First-principles data

TiTaRuCo5 [Pmm2, No. 25] (under biaxial strain of +2% in the (100) plane, other dimensions fixed) was studied in DFT (r2SCAN), where its mean distance to the nearest neighbour equals 2.559 Å, its shortest distance from Ti to its first shell of neighbours equals 2.540 Å and its longest distance from Ti to its first shell of neighbours equals 2.627 Å.

Within PET-OMat-S (machine-learned potential), Zr5HfN6 [Pmmm] is found to have a volume of 12.1 Å³/atom.

HfZrO4 [P21/m] was studied in HSE06@PBE, where its computed band gap equals 6.24 eV.

rock-salt HgS [Fm-3m] was studied in r2SCAN+D3(BJ), where its energy of formation equals -0.12 eV/atom. Measurements on HgS (P3121) find a formation enthalpy of -58.2 kJ/mol (298 K, red form).

Within DFT (PBE), V8CN [P4/mmm, No. 123] (at a pressure of 3 GPa) is found to have a change in volume of -1.325 %.

A two-dimensional (2D) nanosheet of iron selenide was studied in DFT (PBE) (remark: doubtful), where its work function equals 4.40 eV.

Within DFT (PBEsol), Ni3Cu3Sn2 [R3m, No. 160] (at a pressure of 20 GPa) is found to have a change in volume of -9.293 %.

Mg2Zn2STe3 [Cm, No. 8] was studied in DFT (PBEsol), where its volume equals 27.8 Å³/atom.

Within DFT (PBE), ordered W0.75Mo0.25O3 [R-3, No. 148] (+1% equibiaxial strain in (11-20)) (remark: doubtful) is found to have a mean electron mass of 0.23 m_e.

Within DFT (r2SCAN), Ti2MoN3 [P-3m1, No. 164] (remark: doubtful: it includes the strain energy of another functional's geometry) is found to have an energy of formation of -1.40 eV/atom.

Within r2SCAN+rVV10, tin monoxide [Pmn2_1, No. 31] is found to have a volume of 19.0 Å³/atom. When SnO (P4/nmm) is measured, the volume is 17.48 Å³/atom (diffraction).

ZrNb7N8 [Cmmm] was studied in WC, where its energy of formation equals -1.47 eV/atom.

Within r2SCAN+rVV10, ThNi2 [P6/mmm, No. 191] is found to have an energy of formation of -0.36 eV/atom.

Within PBE+D3(BJ), MoSSe [P-6m2, No. 187] (+3.6% equibiaxial strain in (0001)) is found to have a strain normal to the (0001) plane of -1.275 %.

TlReS4 [I4_1/amd, No. 141] (at a pressure of 3 GPa) was studied in HSE06@PBE, where its computed band gap equals 1.12 eV.

BiCu3S3 [R-3] was studied in DFT (PBEsol), where its energy of formation equals -0.22 eV/atom. As measured, BiCu3S3 (P212121) has a formation enthalpy of -209.9 kJ/mol (powder, 298 K, EMF with solid electrolyte).

InGa2AlO6 [R3, No. 146] was studied in DFT (PBEsol), where its lowest optical phonon at the zone centre (negative if imaginary) equals 149.7 cm⁻¹, its mean electronic relative permittivity equals 4.257, its long-wavelength refractive index (mean over directions) equals 2.063 and its birefringence (extraordinary less ordinary index) equals -0.027.

Ni3In2Bi2 [C2/m, No. 12] (+2.4% equibiaxial strain in (010)) was studied in DFT (PBEsol), where its lattice constant a equals 12.86 Å, its lattice constant b equals 4.034 Å, its lattice constant c equals 5.507 Å, its density equals 10.07 g/cm³, its mean distance to the nearest neighbour equals 2.610 Å and its shortest distance from Ni to its first shell of neighbours equals 2.580 Å.

ScAlN2 [Cm] was studied in DFT (PBE), where its density equals 3.363 g/cm³, its mean distance to the nearest neighbour equals 1.956 Å, its lattice constant a equals 9.922 Å, its lattice constant b equals 6.774 Å, its lattice constant c equals 7.675 Å and its β of the conventional cell equals 130.1 °.

Fe2SnPb [P-6m2, No. 187] was studied in MACE-MPA-0 (machine-learned potential), where its elastic constant C44 equals 43.95 GPa.

A two-dimensional (2D) nanosheet of SnGeSb4Te8 (-1.6% in-plane uniaxial strain perpendicular to the shortest lattice vector) was studied in hybrid DFT (HSE06), where its computed band gap equals 0.37 eV.

Within DFT (r2SCAN), CsVI3 [P6_3/mmc, No. 194] (spin polarization neglected) is found to have a lattice constant a of 8.063 Å, a lattice constant c of 6.804 Å, a density of 4.895 g/cm³ and a mean distance to the nearest neighbour of 3.029 Å. As measured, CsVI3 (BaNiO3 type, P63/mmc) has a = 8.124, c = 6.774 Å (293 K, neutron powder diffraction).

TaSiGe2 [P-4m2, No. 115] was studied in DFT (PBEsol) (remark: doubtful), where its density of states within about 0.4 eV of the Fermi level equals 0.675 states/eV per atom.

Within PET-OMAD-S (machine-learned potential), ordered Ge0.75Si1.25C [Pm, No. 6] (+1.6% equibiaxial strain in (100)) is found to have an energy relative to the unstrained cell of 4.208 meV/atom and a mean in-plane stress, positive in tension of 3.084 GPa.